beta-FeB (space group Pnma), -0.8% biaxial strain in the (001) plane by LDA => net magnetization 0.53 μB/atom; vs measured: unstrained FeB (beta-FeB type, Pnma): saturation moment per atom = 0.55 μB (4 K, magnetometry)
hexagonal TaMo3As4 (tantalum molybdenum arsenide) (space group P-6m2, #187) by GGA-PBE => heat of formation -0.30 eV atom⁻¹
hexagonal MgCo6Ge6 (magnesium cobalt germanide) (space group P6/mmm, #191) by GGA-PBEsol => a 4.993 angstrom, lattice constant c 7.624 angstrom, theoretical density 8.208 g cm⁻³, mean nearest-neighbour distance 2.417 angstrom, d_min(Ge–first shell) 2.389 angstrom, maximum first-shell Ge–neighbour separation r_max 2.584 angstrom; vs measured: a = 5.071, c = 7.745 Å (diffraction)
magnesium aluminate spinel (space group Fd-3m, #227) by SCAN (remark: doubtful: it includes the strain energy of another functional's geometry) => heat of formation -3.37 eV atom⁻¹; vs measured: formation enthalpy = -2299.1 kJ/mol (spinel, 298.15 K, about 15% inversion)
tetragonal ordered Mg0.8Cd0.2O (space group I4/mmm, #139), in the Mg4ZnO5 lattice by GGA-PBEsol => effective mass of electrons 0.37 m0
monoclinic ordered InTe0.25Se0.25S0.5 (space group Pm, #6) by MACE-MPA-0 (machine-learned potential) (remark: doubtful: it relaxed to a cell whose proportions differ from the given one's by over 8%) => shear modulus (VRH average) 10.73 GPa, Hill-averaged Young's modulus 27.40 GPa, Voigt-Reuss-Hill Poisson ratio ν_VRH 0.277, polycrystalline longitudinal sound velocity 2.573 km/s, transverse wave speed cT in a polycrystalline solid 1.428 km/s, elastic Debye temperature θD 154.5 K
orthorhombic HfSnO4 (hafnium tin oxide) (space group Pmc21, #26) by HSE => calculated band gap 4.37 eV
melonite (nickel ditelluride) by LDA => density of electronic states g(E) within roughly 0.2 eV on either side of the Fermi level 0.539 states/eV per atom, average electron speed at the Fermi level 5.983 10⁵ m/s
InAlPAs (space group P3m1), -2.4% biaxial strain in the (0001) plane, other dimensions held by GFN1-xTB (tight binding) => lowest optical phonon frequency at Γ (imaginary shown as negative) -32.44 cm⁻¹
SnS2, sheet, +4% uniaxial strain along a shortest lattice vector, other dimensions held by GGA-PBEsol => EA 5.48 eV
Ni3Ag3Sn2 (space group Pmm2) by GGA-PBEsol => a 4.433 angstrom, cell length b 5.670 angstrom, lattice constant c 4.850 angstrom, theoretical density 10.04 g cm⁻³, mean nearest-neighbour distance 2.706 angstrom
antifluorite dimagnesium carbide, uniaxially strained by -2.4% along [001] by PET-MAD-S 1.6+D3(BJ) (machine-learned potential) => strain energy 7.059 meV/atom, uniaxial tensile stress (negative in compression) -7.287 GPa
trigonal Sc2InN3 (scandium indium nitride) (space group P-3m1, #164), at 4.5 gigapascals by r2SCANh => calculated direct band gap 3.262 eV
rhombohedral zinc silicon nitride (space group R3m, #160), (0001) biaxial strain, ε = +0.5% by GGA-PBEsol => strain energy 0.498 meV/atom, average of the two in-plane principal stresses (tension taken as positive) 2.020 GPa
orthorhombic MgSnO2 (magnesium tin oxide) (space group Imma, #74) by SCAN => effective mass of electrons 0.31 m0
MoSeTe (space group P3m1) by optB88-vdW (remark: doubtful: it includes the strain energy of another functional's geometry) => total energy with respect to the P-6m2 configuration with 0% unlike-atom pairs -3.409 meV/atom
tetragonal MgPb intermetallic (space group P4/mmm, #123), +3.6% biaxial strain in (001), no Poisson relaxation by SevenNet-0 (machine-learned potential) (remark: doubtful: it relaxed to a cell whose proportions differ from the given one's by over 8%; without LO-TO splitting) => highest-frequency Γ mode without LO–TO splitting 111 cm⁻¹
Ta3W3C2N (space group P3) by SevenNet-l3i5 (machine-learned potential) => B0 246 GPa
monoclinic RuPdGe2 (ruthenium palladium germanide) (space group P21, #4) by GGA-PBE => a 4.885 angstrom, cell length b 4.942 angstrom, lattice constant c 5.005 angstrom, theoretical density 9.699 g cm⁻³, mean nearest-neighbour distance 2.507 angstrom, cell angle beta (conventional cell) 91.53 deg
Ga3AlSb4 (space group P3m1) by PET-MAD-S 1.6 (machine-learned potential) => atomic volume 29.1 Å^3/atom
trigonal ordered In0.25Ga0.75As (space group P3m1, #156) by r²SCAN => effective mass of electrons 0.03 m0
MgCd4S4Se (space group R3m) by PET-OMat-S (machine-learned potential) => shear modulus (VRH average) 17.14 GPa, Hill-averaged Young's modulus 46.27 GPa, c11 75.49 GPa, c12 42.27 GPa, c13 35.47 GPa, c33 84.90 GPa
orthorhombic IrWO5 (iridium tungsten oxide) (space group Amm2, #38), uniaxially strained by +1% along [010] by GGA-PBEsol => atomic volume 13.0 Å^3/atom
rhombohedral ordered EuSe0.5Te0.5 (space group R-3m, #166) by GGA-PBE => a 4.451 angstrom, lattice constant c 21.92 angstrom, theoretical density 6.764 g cm⁻³, mean nearest-neighbour distance 3.118 angstrom, d_min(Te–first shell) 3.227 angstrom, maximum first-shell Te–neighbour separation r_max 3.227 angstrom
trigonal Ce2NAs (space group P3m1, #156) by GGA-PBEsol => theoretical density 6.126 g cm⁻³, mean nearest-neighbour distance 2.441 angstrom, a 3.969 angstrom, lattice constant c 7.334 angstrom, first-shell ⟨d⟩ at the Ce site 2.356 angstrom
BC8 carbon, (110) biaxial strain, ε = +1.2% by GGA-PBEsol => hole conductivity effective mass (directional harmonic mean) 0.496 m0, strain energy 5.446 meV/atom, average of the two in-plane principal stresses (tension taken as positive) 13.19 GPa; vs measured: C (diamond, Fd-3m): hole mass = 1.1 m_e (single crystal, effective mass from Hall data, natural p-type, Hall measurements)
orthorhombic lead metastannate (space group Amm2, #38) by HSE06@PBE => calculated direct band gap 3.438 eV; vs measured: PbSnO3 (Fd-3m): band gap = 2.8 eV (powder, UV-vis diffuse reflectance)
cubic MnRhNiSn intermetallic (space group F-43m, #216), at 20 gigapascals by GGA-PBEsol => net magnetization 1.01 μB/atom; vs measured: MnRhNiSn (L2_1 Heusler, Fm-3m) at ambient pressure: saturation moment per atom = 1.01 μB
trigonal ordered Sc0.5Al0.25Ga0.25N (space group P3m1, #156) by PET-OMat-S (machine-learned potential) => atomic volume 12.9 Å^3/atom
orthorhombic Mg3PAs (space group Pmm2, #25), (001) biaxial strain, ε = +3% by GGA-PBEsol => lowest optical phonon frequency at Γ (imaginary shown as negative) 101.3 cm⁻¹
hexagonal WSiC2 (space group P63mc, #186), uniaxially strained by +3% along [11-20] by GGA-PBE => density of electronic states g(E) within roughly 0.2 eV on either side of the Fermi level 0.345 states/eV per atom, strain energy 10.29 meV/atom, uniaxial tensile stress (negative in compression) 9.539 GPa
monoclinic Ga5AlN3Sb3 (space group Pm, #6) by GGA-PBE => a 7.837 angstrom, cell length b 3.262 angstrom, lattice constant c 10.80 angstrom, theoretical density 4.748 g cm⁻³, mean nearest-neighbour distance 2.177 angstrom, cell angle beta (conventional cell) 97.37 deg